crystal	symmetry	case	observed	theory	remark	result
CeGa	R-3m	-	-	DFT-PBEsol	-	volume 20.9 Å³ per atom
Co4N	Pm-3m	-	Co4N (Pm-3m): ordered moment 1.75 μB (film, for Co, 17 K, polarised neutron reflectivity at 0.5 T)	DFT-r2SCAN	-	density of states within about 0.2 eV of the Fermi level 0.998 states/eV per atom; spin polarisation near the Fermi level -80.43 %; largest spin moment on one atom 2.087 μB
NbPd<sub>6</sub>Cu	Amm2	-	-	DFT-r2SCAN	-	density of states within about 0.4 eV of the Fermi level 0.694 states/eV per atom
FePb	P6/mmm	up-up-down magnetic order	-	optPBE-vdW	-	net moment 0.34 μB per atom
AgAlGeO<sub>4</sub>	I-4	(001) biaxial strain, ε = -2.4%	-	DFT-HSE06	-	calculated band gap 2.20 eV
PuIn<sub>3</sub>	Pm-3m	-	-	DFT-PBEsol	-	density of states within about 0.4 eV of the Fermi level 1.568 states/eV per atom; largest spin moment on one atom 5.218 μB
Hf<sub>2</sub>Fe<sub>7</sub>	C2/m	-	-	PET-OMat-S (machine-learned potential)	-	volume 13.3 Å³ per atom
ZnTiF6	R-3	-	-	DFT-r2SCAN	doubtful	hole mass (harmonic mean over directions) 2.051 m_e
TiNbAl<sub>6</sub>	Cmme	at p = 8 GPa	-	DFT-r2SCAN	-	longest distance from Al to its first shell of neighbours 2.829 Å; change in volume -5.509 %
InGaB<sub>2</sub>As<sub>4</sub>	P1	-	-	DFT-r2SCAN	-	density 5.478 g/cm³; mean distance to the nearest neighbour 2.244 Å; lattice constant a 7.648 Å; lattice constant b 7.649 Å; lattice constant c 8.304 Å
Ca2ScAgS4	P2/m	+2.4% uniaxial strain along [100], other dimensions held	-	DFT-HSE06	-	mean distance to the nearest neighbour 2.710 Å; shortest distance from Ca to its first shell of neighbours 2.776 Å; longest distance from Ca to its first shell of neighbours 2.977 Å
MgPd<sub>4</sub>Pt<sub>4</sub>	I4/mmm	-	-	DFT-r2SCAN	-	density of states within about 0.2 eV of the Fermi level 1.100 states/eV per atom